PET-OMat-S (machine-learned potential) run on tetragonal Fe2Co3Ga (P4/mmm, #123), -1.5% isotropic strain within the (100) plane finished: atomic volume = 11.6 Å3/atom
GGA-PBEsol run on tetragonal Lu2ScAlO6 (I4/m, #87) finished: CBM effective mass = 0.93 mₑ
r²SCAN+D3(BJ) run on hexagonal WSe3 (P6/mmm, #191) finished: calculated E_gap = 0.00 eV
WC run on fcc Tl, [001], [110] shear strain component = +4.5% finished: mean density of states in a window of roughly ±0.2 eV centred on EF = 0.547 states/eV per atom, Fermi velocity averaged over the Fermi surface = 11.39 10⁵ m/s, strain energy per atom = 0.864 meV/atom, shearing stress = 0.370 GPa
GGA-PBE run on tetragonal LuPrSn6 (P4/mmm, #123), +0.8% isotropic strain within the (001) plane finished: unit cell dimension a = 4.781 Å, lattice parameter c = 9.262 Å, D_calc = 8.065 g/cm^3, average nearest-neighbour interatomic distance = 3.309 Å, minimum distance from Sn to its nearest neighbors = 3.289 Å, maximum distance from Sn to its first-shell neighbors = 3.381 Å
r²SCAN run on In4GaAlN6 (Cm), -1.2% uniaxial strain along [100] finished: unit cell dimension a = 5.837 Å, lattice parameter b = 10.30 Å, lattice parameter c = 5.499 Å, D_calc = 6.429 g/cm^3, average nearest-neighbour interatomic distance = 1.994 Å, minimum distance from Ga to its nearest neighbors = 1.946 Å
GGA-PBEsol run on monoclinic Al3P2As (Cm, #8) (remark: doubtful) finished: CBM effective mass = 0.31 mₑ
GGA-PBEsol run on triclinic HfGeSi2O8 (P1, #1) finished: total-energy difference E − E(ordered C222) = -102.8 meV/atom
GGA-PBEsol run on orthorhombic RuCuAl4 (Cmmm, #65) finished: formation energy from the elements = -0.35 eV atom⁻¹
r²SCAN run on WMoTe4, ultrathin sheet finished: EA = 3.84 eV
MACE-MPA-0 (machine-learned potential) run on rhombohedral Sb (R-3m, #166) finished: lowest zone-center optical phonon frequency (negative if imaginary) = 123.8 cm-1
GGA-PBE run on Zr2HfC3 (I4/mmm), on the lattice of Zr2TaC3 finished: average nearest-neighbour interatomic distance = 2.300 Å, average of the 6 shortest interatomic distances from the Hf site = 2.308 Å
GGA-PBE run on K2PdBr4 (P4/mmm) finished: atomic volume = 35.9 Å3/atom; vs measured: volume = 33.79 Å³/atom (diffraction)
PET-OMat-S+D3(BJ) (machine-learned potential) run on monoclinic InSe (C2/m, #12) finished: atomic volume = 25.2 Å3/atom
GGA-PBEsol run on DyNbS4 (I-4m2), at 3 GPa finished: atomic volume = 21.9 Å3/atom
r²SCAN run on FeCl3, sheet (remark: doubtful) finished: CBM effective mass = 3.07 mₑ
optB88-vdW run on monoclinic W3MoS2Se6 (Pm, #6), +4.5% [010] uniaxial strain finished: CBM effective mass = 0.61 mₑ
MEAM (force field) run on orthorhombic MnFe3 (Cmmm, #65) finished: B0 = 164 GPa
EAM (force field) run on rhombohedral PtCu4Al2 (R3m, #160), +1.6% [0001] uniaxial strain finished: atomic volume = 13.5 Å3/atom
PET-OMAD-S (machine-learned potential) run on rhombohedral Co4GeSi3 (R3, #146), -0.75% isotropic strain within the (0001) plane finished: strain energy per atom = 1.479 meV/atom, ⟨σ∥⟩ (tension positive) = -2.968 GPa
PET-MAD-S 1.6 (machine-learned potential) run on rhombohedral Mg5S4Te (R3m, #160) finished: single-crystal elastic constant C44 = 17.33 GPa, Hill-averaged Poisson ratio = 0.335, longitudinal sound velocity vl (polycrystalline) = 5.540 km s⁻¹, polycrystalline shear wave velocity = 2.763 km s⁻¹, elastic Debye temperature θD = 317.3 K
B3LYP run on trigonal LiInTe2 (P3m1, #156), +0.75% isotropic strain within the (0001) plane finished: calculated Eg^dir = 0.981 eV; vs measured: unstrained LiInTe2 (chalcopyrite, I-42d): band gap = 1.46 eV
BLYP run on tetragonal perovskite SrZrO3, +1.6% [001] uniaxial strain finished: CBM effective mass = 0.72 mₑ
r²SCAN run on orthorhombic NiCu3 (Pmmm, #47) finished: Fermi velocity averaged over the Fermi surface = 5.172 10⁵ m/s
GGA-PBE run on tetragonal Sr2NbTiO6 (P4/mmm, #123) finished: mean density of states in a window of roughly ±0.2 eV centred on EF = 0.205 states/eV per atom
GGA-PBEsol run on trigonal Sn3Si5C4Ge4 (P3m1, #156), at 5 GPa finished: mean density of states in a window of roughly ±0.4 eV centred on EF = 0.218 states/eV per atom
GLLB-SC run on monoclinic SnSiO4 (P21/c, #14), -1.2% isotropic strain within the (001) plane finished: harmonic average of the effective mass of holes over crystal directions = 1.591 mₑ
PET-OMat-S (machine-learned potential) run on cubic Sn3Sb2 (Pn-3m, #224), -1% isotropic strain within the (001) plane finished: atomic volume = 36.2 Å3/atom
HSEsol run on ScGa2AlN4 (P-42m), +1% biaxial strain in the (001) plane finished: calculated Eg^dir = 4.119 eV
PW91 run on orthorhombic TiVGa5 (Pmc21, #26), +2% isotropic strain within the (010) plane finished: mean density of states in a window of roughly ±0.4 eV centred on EF = 0.509 states/eV per atom
GGA-PBEsol run on cubic CdCuAl4O8 (F-43m, #216) finished: atomic volume = 10.0 Å3/atom
PBE+D3(BJ) run on orthorhombic B2NAs (Cmm2, #35), same cell size and shape as B2NP finished: mean density of states in a window of roughly ±0.2 eV centred on EF = 0.045 states/eV per atom